Calculated properties

[PBE+D3(BJ)] In3GaTeSe3 [Cm]: cell volume per atom = 30 Å^3/atom
[r²SCAN] tetragonal ordered Al0.5Ga0.5As [P4/mmm]: cell volume per atom = 19 Å^3/atom
[GGA-PBE] rhombohedral Cu2Al3 [R-3m]: cell volume per atom = 14 Å^3/atom
[PET-MAD-S 1.6 (machine-learned potential)] trigonal PbCdSSe [P3m1]: cell volume per atom = 25 Å^3/atom
[GGA-PBEsol] orthorhombic Mg2Hg [Pnma]: cell volume per atom = 21 Å^3/atom; vs experiment: volume = 21.05 Å³/atom (diffraction)
[GGA-PBEsol] SnGe2SiO8 [Imm2]: cell volume per atom = 10 Å^3/atom
[PBE+D3(BJ)] ScInSe3 [P3m1]: cell volume per atom = 26 Å^3/atom
[MACE-MPA-0 (machine-learned potential)] Sn2SiGeSe8 [P-1]: cell volume per atom = 26 Å^3/atom
[GGA-PBEsol] tetragonal CaLaIn2 [I4/mmm]: cell volume per atom = 28 Å^3/atom
[SevenNet-0 (machine-learned potential)] orthorhombic Mg2Cd [Cmcm]: cell volume per atom = 22 Å^3/atom
[MACE-MPA-0 (machine-learned potential)] trigonal ordered Cd0.5Zn0.5Se [P3m1]: cell volume per atom = 27 Å^3/atom
[GGA-PBE] orthorhombic Zr2VCoH6 [Amm2]: cell volume per atom = 8 Å^3/atom
[PET-MAD-S 1.6+D3(BJ) (machine-learned potential)] trigonal ordered GaTe0.5Se0.5 [P-3m1]: cell volume per atom = 27 Å^3/atom
[PET-OMat-S (machine-learned potential)] trigonal In2NP [P3m1]: cell volume per atom = 21 Å^3/atom
[r²SCAN] orthorhombic Nb2WMo2 [Fmm2]: cell volume per atom = 17 Å^3/atom
[GGA-PBEsol] orthorhombic In6Al2Te7S [Amm2]: cell volume per atom = 30 Å^3/atom
[GGA-PBEsol] monoclinic Li4H8O4Br3Cl [Pm]: cell volume per atom = 12 Å^3/atom
[GGA-PBE] orthorhombic Li2CdGeO4 [C2221]: cell volume per atom = 13 Å^3/atom; vs experiment: Li2CdGeO4 (Pmn21): volume = 11.65 Å³/atom (diffraction)
[GGA-PBEsol] brookite TiO2 [Pbca]: cell volume per atom = 11 Å^3/atom; vs experiment: volume = 10.72 Å³/atom (diffraction)
[GGA-PBE] monoclinic HfTa2Mo2C5 [C2/m]: cell volume per atom = 11 Å^3/atom
[GGA-PBEsol] orthorhombic CaMgHfGe2 [Cmmm]: cell volume per atom = 20 Å^3/atom
[GGA-PBEsol] wurtzite AlN [P63mc]: cell volume per atom = 10 Å^3/atom; vs experiment: volume = 10.43 Å³/atom (diffraction)
[PET-OMat-S (machine-learned potential)] orthorhombic PdSn4 [Ccce]: cell volume per atom = 25 Å^3/atom; vs experiment: volume = 23.55 Å³/atom (diffraction)
[r²SCAN] orthorhombic Ti3MoN2 [Imm2]: cell volume per atom = 12 Å^3/atom
[GGA-PBE] monoclinic ordered Hf0.5Zr0.5O2 [P21/c]: cell volume per atom = 13 Å^3/atom
[GGA-PBEsol] MgZn3O4 [Amm2]: cell volume per atom = 12 Å^3/atom
[DFT-LDA] ScIn3O6 [Cm]: cell volume per atom = 13 Å^3/atom
[PET-OMat-S (machine-learned potential)] monoclinic GaBAl2As2Sb2 [Cm]: cell volume per atom = 24 Å^3/atom
[GGA-PBE] rhombohedral InAlO3 [R3c]: cell volume per atom = 11 Å^3/atom
[PET-MAD-S 1.6 (machine-learned potential)] CdTe: cell volume per atom = 35 Å^3/atom; vs experiment: volume = 34.01 Å³/atom (diffraction)
[MACE-MPA-0+D3(BJ) (machine-learned potential)] Sn3Se2S4 [P-1]: cell volume per atom = 23 Å^3/atom
[r²SCAN] orthorhombic Sn4Ge2HfSiO16 [Fmmm]: cell volume per atom = 11 Å^3/atom